Q: What does DFT (r2SCAN) give for Ba3Ti3O6(BO3)2 (space group P-62m, No. 189)?
A: The V/N is 12.8 Å³/atom.
Measurements on it find a volume of 13.03 Å³/atom (diffraction).

Task: estimate the DFT (r2SCAN) result for Ni5Rh3 (space group Cmmm, No. 65).
Answer: V/N 12.0 Å³/atom

Task: estimate the DFT (r2SCAN) result for ZnBeO2 (space group Pna21).
Answer: V/N 9.0 Å³/atom

Q: What does r2SCAN+rVV10 give for InSn6Se8 (space group R-3, No. 148)?
A: The V/N is 29.0 Å³/atom.

Q: What does DFT (r2SCAN) give for rhombohedral Sb (space group R-3m, No. 166) (spin polarization neglected)?
A: The V/N is 31.6 Å³/atom.
In experiments on Sb (R-3m), the volume is 30.14 Å³/atom (diffraction).

Q: What does DFT (r2SCAN) give for Pd4PbSb3 (space group P-6m2, No. 187)?
A: The V/N is 20.9 Å³/atom.

Q: What does r2SCAN+rVV10 give for Y5PS4 (space group I4/m, No. 87)?
A: The V/N is 21.3 Å³/atom.

Q: What does DFT (r2SCAN) give for SrPdTl2 (space group Cmcm)?
A: The V/N is 25.9 Å³/atom.
When it is measured, the volume is 25.20 Å³/atom (273 K, diffraction).